DFT results

We ran PET-MAD-S 1.6 (machine-learned potential) on GeHf5N8 (space group No. 166) and found that its elastic constant C44 is 70.18 GPa, its Poisson's ratio (Hill average) is 0.314, its longitudinal speed of sound in a polycrystal is 5.847 km/s, its transverse speed of sound in a polycrystal is 3.045 km/s and its elastic Debye temperature is 435.7 K. When KLaRu2O6 (space group No. 121) (-0.75% biaxial strain in the (001) plane) is calculated with r2SCAN meta-GGA, the net magnetic moment is 0.40 μB per atom. We ran SevenNet-0 (machine-learned potential) on hcp niobium and found that its lowest optical phonon at the zone centre (negative if imaginary) is 58.40 cm⁻¹. When ordered In0.5Ga0.5P (space group No. 156) (-0.8% uniaxial strain along [0001]) is calculated with DFT-LDA, the volume is 22.1 Å³ per atom. We ran HSE06@PBE on a two-dimensional structure of ordered W0.5Mo0.5Se2 (+2.4% uniaxial strain along a shortest lattice vector, other dimensions held) and found that its ionization potential is 5.37 eV. When LiAuTe (space group Fddd) is calculated with HSE06@PBE, the calculated smallest direct gap is 2.371 eV. When AgVTe2 (space group No. 166) is calculated with PET-OMat-S (machine-learned potential) (remark: not the ground state; without LO-TO splitting), the highest zone-center phonon frequency is 196 cm⁻¹. We ran rigid-ion Morse (force field) on BaCaSn2O6 (space group Fm-3m) and found that its bulk modulus is 156 GPa. When Re2WMoTe8 (space group No. 6) (at 6 GPa) is calculated with r2SCAN+rVV10, the density of states within about 0.4 eV of the Fermi level is 0.369 states/eV per atom. In the lab, unstrained Sr2SnO4 (Cmce) shows an optical gap of 4.6 eV (roughly, at an unstated temperature, by optical absorption). We ran GLLB-SC on K2NiF4-type strontium orthostannate (space group No. 139) (+1% biaxial strain in the (001) plane) and found that its calculated band gap is 5.40 eV. When a two-dimensional structure of tantalum diselenide is calculated with PW91, the density of states within about 0.2 eV of the Fermi level is 0.798 states/eV per atom. When PbGe2Se3 (space group No. 164) (-0.8% biaxial strain in the (0001) plane) is calculated with DFT-LDA, the volume is 22.7 Å³ per atom. When CuPt-ordered In0.5Ga0.5Sb (-2.25% biaxial strain in the (0001) plane) is calculated with DFT (PBE), the strain normal to the (0001) plane is 1.165 %. When ordered Ge0.4Si0.6O2 (space group No. 5) is calculated with DFT (PBE), the formation energy is -2.29 eV per atom. When LiCo2P2O8 (space group No. 5) is calculated with r2SCAN meta-GGA, the net magnetic moment is 0.00 μB per atom. We ran DFT (PBE) on Hf2SiN4 (space group I-42d) (+2.4% biaxial strain in the (001) plane, other dimensions held) and found that its mean distance to the nearest neighbour is 1.860 Å, its shortest distance from Si to its first shell of neighbours is 1.769 Å and its longest distance from Si to its first shell of neighbours is 1.769 Å. We ran MACE-MPA-0 (machine-learned potential) on Mg2VO4 (space group No. 227) (+2.4% shear strain between [001] and [110]) and found that its energy relative to the unstrained cell is 1.712 meV/atom and its shear stress is 2.113 GPa. We ran r2SCAN meta-GGA on W2Mo5N7 (space group No. 187) (+3% biaxial strain in the (0001) plane) and found that its volume is 10.6 Å³ per atom. When Co3Pd3In2Sb2 (space group No. 25) is calculated with PBE+rVV10L, the net magnetic moment is 0.25 μB per atom. When HfMoN2 (space group No. 174) is calculated with WC, the density of states within about 0.4 eV of the Fermi level is 0.203 states/eV per atom. When Ba2ZrSnSe6 (space group No. 123) is calculated with DFT (PBEsol), the formation energy is -1.22 eV per atom. When Nb2AsP (space group Imm2) (-1% biaxial strain in the (100) plane) is calculated with PBE+SOC (remark: doubtful: the k-mesh, or the interpolation on it, may be too coarse), the mean Fermi velocity is 3.038 10⁵ m/s. We ran HSE06@PBE on a two-dimensional structure of magnesium iodide (-0.8% uniaxial strain in its plane, at right angles to a shortest lattice vector) and found that its calculated smallest direct gap is 5.081 eV. When a two-dimensional structure of ordered PtS0.5Se1.5 (+1.2% biaxial strain in its plane) is calculated with GFN1-xTB (tight binding), the energy relative to the unstrained cell is 2.474 meV/atom and the mean in-plane stress, positive in tension is 0.829 N/m. We ran DFT (PBE) on LaPd2P2 (space group No. 139) and found that its formation energy is -1.02 eV per atom. When Fe3N4 (space group No. 227) is calculated with AM05+U, the density of states within about 0.4 eV of the Fermi level is 0.404 states/eV per atom, the spin polarisation near the Fermi level is 51.05 % and the largest spin moment on one atom is 3.665 μB. We ran r2SCAN meta-GGA on VHfSSe3 (space group P3m1) (spins ferromagnetic) and found that its net magnetic moment is 0.18 μB per atom. We ran r2SCAN meta-GGA on Au2AgInSn4 (space group No. 10) and found that its formation energy is -0.01 eV per atom. When Cr3O (space group No. 163) (+2.4% uniaxial strain along [0001], other dimensions held) is calculated with DFT (PBEsol), the density of states within about 0.4 eV of the Fermi level is 1.172 states/eV per atom and the energy relative to the unstrained cell is 6.716 meV/atom. When MgCuW2O8 (space group No. 3) is calculated with DFT (PBE), the calculated band gap is 0.00 eV. When Ba2ZrTiO6 (space group P4/mmm) (+2% biaxial strain in the (110) plane) is calculated with DFT (PBEsol), the hole mass (harmonic mean over directions) is 1.328 m_e, the energy relative to the unstrained cell is 10.87 meV/atom and the mean in-plane stress, positive in tension is 6.443 GPa. We ran PBE+D3(BJ) on LiAlSi2N4 (space group No. 82) and found that its calculated smallest direct gap is 3.588 eV.